| formula | symmetry | system | theory | remark | electron effective mass [electron masses] | lab value |
|---|---|---|---|---|---|---|
| Li2TaNbO6 | R-3 | +2.4% biaxial strain in the (0001) plane | GGA-PBEsol | - | 0.59 | - |
| C4Si3Sn | Amm2, orthorhombic | -1.6% uniaxial strain along [100] | r²SCAN | - | 0.29 | - |
| magnesium zinc oxide MgZn3O4 | P3m1, trigonal | -2% biaxial strain in the (0001) plane | LDA | - | 0.20 | - |
| tungsten molybdenum oxide WMoO4 | P-6m2, hexagonal | -1% biaxial strain in the (0001) plane | LDA | - | 0.61 | - |
| ScB7N8 | Cm | +3% uniaxial strain along [010], other dimensions held | LDA | - | 1.10 | - |
| copper indium scandium oxide Cu2InScO4 | P2/m, monoclinic | - | GGA-PBEsol | - | 0.65 | - |
| cadmium zinc tungsten oxide CdZnW2O8 | P2, monoclinic | +4.5% shear strain between [001] and [010] | GGA-PBEsol | doubtful | 1.87 | - |
| BrCsGeI2 | P4/mmm, tetragonal | - | GGA-PBEsol | doubtful: the gap is so narrow that the bands may be inverted | 0.06 | - |
| AlB5N6 | Amm2 | - | r2SCAN+D3(BJ) | doubtful | 0.79 | - |
| Ag2CdSe4Si | Aem2, orthorhombic | - | GGA-PBE | - | 0.09 | - |
| anti-Ruddlesden-Popper OP2Sr4 | - | +3% biaxial strain in the (001) plane | GGA-PBE | - | 0.31 | - |
| sodium niobium selenide NaNbSe2 | P63/mmc, hexagonal | - | vdW-DF-cx | - | 0.55 | - |
| 8H-SZn | - | - | GGA-PBEsol | - | 0.17 | SZn (F-43m): electron mass 0.2 m_e (infrared cyclotron resonance in pulsed fields) |
| In8Se5S3 | Cm | - | PBE+D3(BJ) | - | 0.10 | - |
| hafnium titanium oxide HfTi3O8 | P2/m, monoclinic | - | PBEsol+U | doubtful | 0.89 | - |
| Mg2O6SiTi | R3, rhombohedral | - | GGA-PBE | - | 2.05 | - |
| Cd2SSe | P-4m2, tetragonal | +2% uniaxial strain along [100], other dimensions held | GGA-PBEsol | - | 0.07 | - |
| barium lead zirconium oxide BaPbZr2O6 | Pmm2, orthorhombic | - | PBE+U | doubtful | 0.65 | - |
| magnesium zinc selenide MgZnSe2 | P3m1, trigonal | - | r²SCAN | - | 0.16 | - |
| SnSiC2 | P3m1 | +3% uniaxial strain along [1-100] | GGA-PBEsol | - | 0.39 | - |
| hafnium zirconium sulfide Hf3ZrS8 | C2/m, monoclinic | +3% uniaxial strain along [001] | rev-vdW-DF2 | doubtful | 0.56 | - |
| cesium cadmium lead bromide Cs2CdPbBr6 | Fm-3m, cubic | +1% biaxial strain in the (001) plane | GGA-PBEsol | - | 0.26 | - |
| MoS2Se2W | Pm, monoclinic | - | GFN1-xTB (tight binding) | - | 0.97 | - |
| monoclinic ferroelectric PS3Sn | - | - | r2SCAN+rVV10 | - | 0.72 | - |
| strontium lead titanium oxide SrPbTi2O6 | Pmm2, orthorhombic | at 16 GPa | optB88-vdW | doubtful | 0.62 | - |
| S4SeZn5 | R3m, rhombohedral | - | GGA-PBE | - | 0.16 | - |
| SnPbSSe | Pm | -1.5% uniaxial strain along [010] | rev-vdW-DF2 | - | 0.17 | - |
| calcium lead fluoride Ca3PbF8 | P4/mmm, tetragonal | +5.4% shear strain between [110] and [001] | r²SCAN | - | 1.29 | - |
| lanthanum tantalum oxide LaTaO4 | P2/c, monoclinic | +1% uniaxial strain along [001], other dimensions held | GGA-PBEsol | - | 1.66 | - |
| Ge4S3SnTe2 | R3m, rhombohedral | - | rev-vdW-DF2 | - | 0.34 | - |
| InS2SbTe | Imm2, orthorhombic | - | GGA-PBEsol | doubtful: the gap is so narrow that the bands may be inverted | 0.51 | - |
| MgZnO2 | Cm | +1.5% uniaxial strain along [010] | GGA-PBE | - | 0.26 | - |